First-principles data

crystal, space group, method, remark, result, observed
gallium antimonide (GaSb), -, r²SCAN+rVV10, -, TO phonon at Γ 227 cm⁻¹, "zone-centre TO phonon = 223.6 cm⁻¹ (cubic, 298 K, Raman scattering)"
rocksalt MnO, -, PBE+U, without LO-TO splitting, highest zone-center phonon frequency 230 cm-1, "highest zone-centre phonon = 293.6 cm⁻¹ (rhombohedrally distorted rock salt, type-II antiferromagnetic, single crystal, 4.3 K, inelastic neutron scattering)"
chalcopyrite GaCuSe2, -, PBE, -, formation energy -0.48 eV/atom, formation enthalpy = -316.6 kJ/mol
orthorhombic Li2SiO3, No. 36, "MACE-MPA-0 (a learned potential that was trained on PBE), at its own relaxed structure and not DFT's", -, volume 10.2 Å³/atom, volume = 9.84 Å³/atom (diffraction)
B20 GaPd, -, AM05, -, formation energy -0.72 eV/atom, "formation enthalpy = -143 kJ/mol (give or take 0.024, by high-temperature direct synthesis calorimetry)"
calcite-type VBO3, R-3c, vdW-DF3-opt2, -, spin moment of V 1.57 μB, -
cubic Ni-Zr-Sn compound Ni2ZrSn, No. 225, vdW-DF-cx, -, longitudinal speed of sound 5.10 km/s; transverse speed of sound 2.41 km/s; Debye temperature 321 K, "Debye temperature = 318 K (calorimetric, low-temperature specific heat)"
orthorhombic rubidium antimonide (RbSb), No. 19, r²SCAN0, -, calculated band gap 1.89 eV, band gap = 0.88 eV
Li2In2SiSe6, Cc, B3LYP, -, calculated band gap 2.74 eV, optical gap = 2.54 eV (at an unstated temperature)
413 MAX phase Ti4AlN3, -, MS2, -, lattice constant a 2.976 Å; lattice constant c 23.344 Å, "a = 2.988, c = 23.372 Å (413 MAX phase)"
cubic cobalt antimonide (CoSb3), No. 204, r²SCANh, -, calculated band gap 0.84 eV, "band gap = 0.2 eV (skutterudite, approximate value)"
rock-salt RbBr, Fm-3m, revPBE, -, volume 47.0 Å³/atom, volume = 40.65 Å³/atom (diffraction)